LaAgSb in I4_1md / HSE06 / calculated band gap 0.00 eV
K2HgSiSe4 in I-42m / BLYP / volume per atom 30.8 Å³/atom
YSc2GaN4 in Cmmm, -1.6% (001) biaxial strain / PBEsol / volume per atom 11.3 Å³/atom
Fr2CsH3 in I4/mmm / LDA+SOC / formation energy per atom -0.24 eV per atom
SrZn2In in F-43m / vdW-DF3-opt2 (remark: without LO-TO splitting) / highest optical phonon frequency at Γ 159 cm^-1
BaCu3O4 in Cmmm, +1% (010) biaxial strain / PET-OMat-S (machine-learned potential) (remark: without LO-TO splitting) / highest optical phonon frequency at Γ 521 cm^-1
zinc(II) oxide, shear strain of +5.4% between the [1-100] and [11-20] directions / PBEsol / strain-induced change in total energy 4.160 meV/atom / shear stress 2.075 GPa
InGaSb2P4 in Amm2 / HSEsol / volume per atom 20.7 Å³/atom
gamma-trisilicon tetranitride in Fd-3m / M06 / calculated lowest direct band-gap energy E_dir 5.779 eV [experiment: band gap = 4.8 eV (cubic spinel, powder, soft X-ray absorption and emission spectroscopy)]
Ca3ZnO in Pm-3m / r2SCAN / formation energy per atom -1.33 eV per atom
RbGeH2 in C2 / LDA / mh* (harmonic average over directions) 1.749 m0
SrBa3S4 in P4/mmm / PBEsol / calculated lowest direct band-gap energy E_dir 2.038 eV
magnesia, shear strain of +1.5% between the [001] and [110] directions / DSH / calculated lowest direct band-gap energy E_dir 8.405 eV [experiment: unstrained MgO (rock salt, Fm-3m): band gap = 7.7 eV]
FeB-type titanium monoboride / PBEsol / bulk modulus K 218 GPa
Nb3Ag2 in I4/mmm / r2SCAN / ρλ along the c-axis 13.51 10⁻¹⁶ Ω m²
Zr2CN4 in P-3m1 / MACE-MPA-0 (machine-learned potential) / stiffness matrix element C44 30.85 GPa / Hill-averaged Poisson ratio 0.359 / aggregate compressional wave velocity VP 6.209 km s⁻¹ / aggregate shear-wave velocity VS 2.908 km s⁻¹ / Debye temperature from elastic wave velocities 416.5 K